DFT results

Calculations on K3CaNi2F9 (P4/mmm) with r²SCAN yield a net magnetization of 0.00 μB/atom.
With PBE, we obtain for TaCoCu (Cmcm) (+4.5% shear strain between [001] and [010]) a net magnetization of 0.20 μB/atom.
With PW91, we obtain for Ni3Fe (No. 166) (+3% biaxial strain in the (0001) plane, other dimensions held) a net magnetization of 1.15 μB/atom. In experiments on unstrained Ni3Fe (Pm-3m), the saturation moment per atom is 1.183 μB (magnetic induction).
Calculations on Ba2CuTeO6 (No. 139) (+3% biaxial strain in the (110) plane) with PBEsol yield a net magnetization of 0.08 μB/atom.
Calculations on HgMnHfF7 (No. 63) with PBE+U yield a net magnetization of 0.48 μB/atom.
Calculations on VTiSi (No. 216) with PBE yield a net magnetization of 1.11 μB/atom.
With r²SCAN, we obtain for Cr2AlNbSe6 (R3) (-0.75% biaxial strain in the (0001) plane) a net magnetization of 0.40 μB/atom.
With PBE, we obtain for Cu2ZnSnO4 (P-3m1) (-1.6% biaxial strain in the (0001) plane) (remark: doubtful: the smearing may have much effect on the result) a net magnetization of 0.00 μB/atom.